Formula & Symmetry & System & Functional & Remark & Result & lab value \\
\hline
tetragonal V₂MoTa₃C₆ & P4mm, No. 99 & - & PET-OMat-S (machine-learned potential) & - & polycrystalline shear modulus in the Voigt-Reuss-Hill approximation 172.9 GPa; polycrystalline Young's modulus (Hill) 435.1 GPa; second-order elastic constant C11 529.5 GPa; second-order elastic constant C12 233.9 GPa; second-order elastic constant C13 144.9 GPa; second-order elastic constant C33 591.3 GPa & - \\
rhombohedral InYSe₂ & R3̄m, No. 166 & - & PBEsol & doubtful & static dielectric constant κ 28.0 & - \\
Ti6Si2P & P-62m & - & PET-OMat-S (machine-learned potential) & - & bulk elastic modulus 148 GPa & - \\
orthorhombic HfO₂ & Pbca, No. 61 & - & r2SCAN & - & mass per unit volume 8.928 g cm⁻³; mean nearest-neighbour distance 2.046 Å; a-axis lattice constant 5.526 Å; lattice parameter b 9.857 Å; lattice parameter c 5.750 Å; average Hf-site bond length (6 nearest neighbors) 2.088 Å & a = 5.06, b = 10.017, c = 5.228 Å (diffraction, on the paper's own axes); HfO2 (phase not stated): density = 10.2 g/cm³ \\
orthorhombic La₂B₃C & Imm2, No. 44 & - & PBEsol & - & lowest zone-centre optic mode frequency (negative when imaginary) 98.27 cm^-1 & - \\
trigonal Pd₂HfP₂ & P3̄m1, No. 164 & - & HSE06 & - & second-order elastic constant C33 232.7 GPa; second-order elastic constant C44 41.51 GPa; Poisson's ratio νH in the Hill approximation 0.357; aggregate compressional wave velocity VP 5.002 km s⁻¹; transverse wave speed cT in a polycrystalline solid 2.357 km s⁻¹; elastic-constant Debye temperature TD 311.1 K & - \\
Pb2SnS2Te & P-3m1 & - & PBEsol & - & volume per atom 27.3 A^3/atom & - \\
rhombohedral SrRaBr₄ & R3̄m, No. 166 & +2% (0001) biaxial strain & HSE06+BSE & - & refractive index at λ = 589 nm from the Bethe–Salpeter equation 1.955 & - \\
rhombohedral PtBaH₂ & R3̄m, No. 166 & - & SCAN+rVV10 & - & volume per atom 18.5 A^3/atom & - \\
orthorhombic SnSi₅ & Imm2, No. 44 & - & r2SCAN & - & volume per atom 22.2 A^3/atom & - \\
rhombohedral TiSrO₃ & R3̄, No. 148 & (101̄0) plane strained biaxially by +3%, remaining dimensions unchanged & HISS & - & computed Eg 6.00 eV & unstrained TiSrO3 (perovskite): band gap = 3.2 eV (approximate value) \\
beta-SiC & - & - & LDA & - & computed minimum direct band gap 4.553 eV & smallest direct gap = 6.0 eV (cubic, 300 K) \\
tetragonal AgNaTe & P4/nmm, No. 129 & - & BEEF-vdW & - & computed minimum direct band gap 0.487 eV & - \\
ZrSn2 & I4/mcm & - & r2SCAN & - & ΔEf -0.26 eV per atom & - \\
Nb3C2 & R3m & - & HSE06 & - & density of states within about 0.2 eV of the Fermi energy 0.366 states/eV per atom & - \\
BaSr2La & P4/mmm & - & PBEsol & - & second-order elastic constant C13 13.92 GPa; second-order elastic constant C33 13.88 GPa; second-order elastic constant C44 15.25 GPa; intraband plasma frequency ωp (isotropic average) 2.144 eV; unscreened plasma energy in the basal plane 2.313 eV; free-carrier plasma energy in the c direction 1.759 eV & - \\